HSE06 hybrid DFT run on α-O3Sb2 finished: theoretical E_g^dir = 4.51 eV [observed: O3Sb2 (Pccn): band gap = 3.32 eV (powder, UV-Vis diffuse reflectance)]
r²SCAN+rVV10 run on AsAuRb2 (Cmcm, orthorhombic) finished: lowest optical phonon frequency at Γ = 43 cm⁻¹, wavenumber of the highest vibrational mode at the Brillouin zone center with TO–LO splitting = 222 cm⁻¹
r2SCAN meta-GGA run on CaGa2N2 (P63/mmc, hexagonal) finished: ε_∞ (r2SCAN) = 7.05
r2SCAN meta-GGA run on GaO3Sc (P63cm, hexagonal) finished: magnetic moment per atom = 0.00 μ_B/atom